Simulation summary

Compound & Space group & Case & Theory & Remark & Result & expt. \\
\hline
Co3Pt2Si5 (cobalt platinum silicide) & C2/m, #12 & - & DFT (PBEsol) & - & D(E) averaged from about 0.2 eV below to about 0.2 eV above EF 0.471 states/eV per atom & - \\
TaMoW6 intermetallic & Cmmm, #65 & - & DFT (PBEsol) & without LO-TO splitting & top zone-centre optical mode 242 1/cm & - \\
Ba4Cu4TeSSe4 & P-1, #2 & - & DFT (PBEsol) & - & mean atomic volume 24.7 Å³ per atom & - \\
TiVMoGa4 intermetallic & I-4m2, #119 & - & MS0 & - & calculated band gap 0.00 eV & - \\
W3Mo2N5 (tungsten molybdenum nitride) & Cm, #8 & - & r2SCAN meta-GGA & - & D(E) averaged from about 0.2 eV below to about 0.2 eV above EF 0.514 states/eV per atom & - \\
CoCu3 & Pm-3m & - & PBEsol+DMFT & - & largest lasting magnetic moment of any d shell in the paramagnetic regime 1.486 μB; highest instantaneous on-site magnetic moment of the d electrons 1.768 μB; m*/m_band 5.256 & - \\
Pd4AgGa intermetallic & Cmmm, #65 & - & GAM & - & enthalpy of formation -0.38 eV/atom & - \\
Mg3ZnO4 (magnesium zinc oxide) & Pmmm, #47 & +2% biaxial strain in the (100) plane & DFT (PBEsol) & - & lattice parameter a 2.963 Å; b-axis length 4.309 Å; c lattice constant 6.093 Å; density ρ 4.318 g/cc; mean nearest-neighbor separation 2.119 Å; shortest O–X distance (X in the first shell) 2.102 Å & - \\
Ir2Pd2CoNi3Si4 & Amm2, #38 & - & HSE06 hybrid DFT & doubtful: it includes the strain energy of another functional's geometry & enthalpy of formation -0.60 eV/atom & - \\
Zn7S3Se4 & Imm2, #44 & +1% biaxial strain in the (001) plane, other dimensions held & DFT (PBEsol) & - & electron effective mass 0.12 m_0 & - \\
PtCo5Ni4 intermetallic & P3m1, #156 & - & TM & - & total magnetic moment per atom 1.13 μB/atom & - \\
Zr3TiAs4 (zirconium titanium arsenide) & P3m1, #156 & - & HSE12 & - & calculated band gap 0.00 eV & - \\
MnFe intermetallic & P-3m1, #164 & - & RPA@PBEsol & doubtful: it includes the strain energy of another functional's geometry & enthalpy of formation 0.20 eV/atom & - \\
GeSi7C2 & R3m & -1% biaxial strain in the (11-20) plane & DFT (PBEsol) & - & D(E) averaged from about 0.2 eV below to about 0.2 eV above EF 0.108 states/eV per atom; energy difference ΔE with respect to the unstrained lattice 2.423 meV atom⁻¹; ⟨σ∥⟩ (tension positive) -2.422 GPa & - \\
Zr4N3 (zirconium nitride) & Cmmm, #65 & - & HSE06 hybrid DFT & doubtful: it includes the strain energy of another functional's geometry & enthalpy of formation -1.68 eV/atom & - \\
CoNiFeCu intermetallic & Pmm2, #25 & -1.5% biaxial strain in the (001) plane & CHGNet 0.3.0 (machine-learned potential) & - & energy difference ΔE with respect to the unstrained lattice 3.041 meV atom⁻¹; ⟨σ∥⟩ (tension positive) -3.031 GPa & - \\
La2Cu3Al4Ge (lanthanum copper aluminum germanide) & P-4m2, #115 & - & HSE06 hybrid DFT & - & calculated band gap 0.00 eV & - \\
CaLiBi & P63/mmc & - & rev-vdW-DF2 & doubtful: the gap is so narrow that the bands may be crossed or inverted & calculated minimum direct band gap 0.499 eV & - \\
HfFe4Al8 intermetallic & I4/mmm, #139 & at 5 GPa & HISS & - & total magnetic moment per atom 0.66 μB/atom & - \\
AlBiO3 & C2/m & -2% biaxial strain in the (001) plane & PET-OMat-S+D3(BJ) (machine-learned potential) & - & mean atomic volume 11.9 Å³ per atom & - \\
Sr4SeTe3 & Cmmm, #65 & - & DFT (PBEsol) & - & modulus of rigidity (Hill average) 23.28 GPa; polycrystalline Young's modulus (Hill) 57.90 GPa; νH 0.243; vL (polycrystal) 3.752 km s⁻¹; transverse acoustic velocity vT in polycrystalline form 2.185 km s⁻¹ & - \\
Ba2AgAuIn intermetallic & Imm2, #44 & - & PET-MAD-S 1.6 (machine-learned potential) & - & enthalpy of formation -0.57 eV/atom & - \\
Ir5CoAl4 intermetallic & P4/mmm, #123 & - & PET-OMat-S (machine-learned potential) & - & mean atomic volume 13.6 Å³ per atom & - \\
Ge2TiCl7F & Cm & - & HSE06 hybrid DFT & - & calculated band gap 2.52 eV & - \\
Zr3W2 intermetallic & I4/mmm, #139 & - & r2SCAN meta-GGA & - & mean atomic volume 19.8 Å³ per atom & - \\
Pb3Be3S2Se4 & Cm, #8 & - & r2SCAN meta-GGA & - & shortest Pb–X distance (X in the first shell) 2.686 Å; maximum first-shell Pb–neighbour separation r_max 3.104 Å & - \\
NaTi2O4 & Pnma & - & vdW-DF2 & - & mean atomic volume 11.1 Å³ per atom & volume = 10.51 Å³/atom (diffraction) \\
HgPbMn2Te4 & C2/m & - & r2SCAN meta-GGA & - & average nearest-neighbor distance at the 6-coordinate Mn site 2.892 Å & - \\
CsAuO & I4/mmm & - & DFT (PBEsol) & - & modulus of rigidity (Hill average) 9.88 GPa; polycrystalline Young's modulus (Hill) 26.33 GPa; elastic stiffness c11 45.55 GPa; elastic stiffness c12 19.22 GPa; elastic stiffness c13 14.18 GPa & - \\
CoFe3 intermetallic & R-3m, #166 & - & MEAM (force field) & - & mean atomic volume 11.6 Å³ per atom & - \\
C3H12AlN & R3m, #160 & on the lattice of C3H12GaN & DFT (PBEsol) & doubtful & direction-averaged hole mass mh (harmonic mean) 3.028 m_0 & - \\
ZrTi3Se12 & Cm & +1% uniaxial strain along [100], other dimensions held & rev-vdW-DF2 & - & D(E) averaged from about 0.4 eV below to about 0.4 eV above EF 0.232 states/eV per atom; energy difference ΔE with respect to the unstrained lattice 0.627 meV atom⁻¹; uniaxial stress σ (positive in tension) 0.976 GPa & - \\